## HfPdSb [No. 189], +1% isotropic strain within the (0001) plane
PBEsol results
V/N: 19.1 A^3/atom

## Ti3Sn [No. 221]
r2SCAN results
remark: doubtful
average Fermi velocity: 2.039 10⁵ m/s

## CaInAlSe4 [No. 82]
SevenNet-0 (machine-learned potential) results
remark: doubtful: it relaxed to a cell whose proportions differ from the given one's by over 8%
elastic stiffness coefficient c44: 12.84 GPa
ν (Hill average): 0.354
longitudinal sound velocity v_l (polycrystalline): 2.825 km/s
polycrystalline transverse sound velocity: 1.343 km/s
θ_D from the mean sound velocity: 142.6 K

## ordered GeTe0.5S1.5 [No. 5], uniaxial strain ∥ [010]: -0.5%
TASK results
m_e*: 0.96 m_e

## beta-indium(II) selenide, external pressure of 0.5 GPa
B1WC results
calculated smallest direct gap: 1.223 eV
experiment: InSe (P63/mmc) at ambient pressure: band gap 1.34 eV (single crystal, 17 K, optical absorption edge)

## Cs2NiBr5 [No. 123]
r2SCAN+rVV10 results
remark: doubtful
hole eff. mass (directional harmonic avg.): 1.085 m_e

## BaAg2GeS4 [No. 23]
PBEsol results
lattice parameter a: 6.664 Å
lattice parameter b: 6.897 Å
c: 7.949 Å
mass density: 5.035 g cm⁻³
average nearest-neighbor distance ⟨d_NN⟩: 2.408 Å
experiment: BaAg2GeS4 (tetragonal, I-42m): density 4.93 g/cm³ (calculated from X-ray cell)

## Pd6AuAg [P4/mmm], on the lattice of Pd6AuCu
WC results
remark: doubtful
mean density of states in a window of roughly ±0.2 eV centred on E_F: 1.025 states/eV per atom

## NiCuAl2 [No. 123]
PBEsol results
calculated band-gap energy: 0.00 eV

## CaCu2Al [No. 166]
HSE06 results
V/N: 19.8 A^3/atom

## Fe5CoPd2Ni2 [P4/mmm], -1% biaxial strain in the (001) plane
PBEsol+DMFT results
calculated band-gap energy: 0.00 eV

## Mn5Pt4Au [No. 123]
PBEsol results
remark: not the ground state
mean density of states in a window of roughly ±0.2 eV centred on E_F: 0.594 states/eV per atom
Hill-averaged shear modulus G_H: 64.83 GPa
E_VRH: 172.8 GPa
elastic stiffness coefficient c11: 254.4 GPa
elastic stiffness coefficient c12: 89.16 GPa
elastic stiffness coefficient c13: 164.1 GPa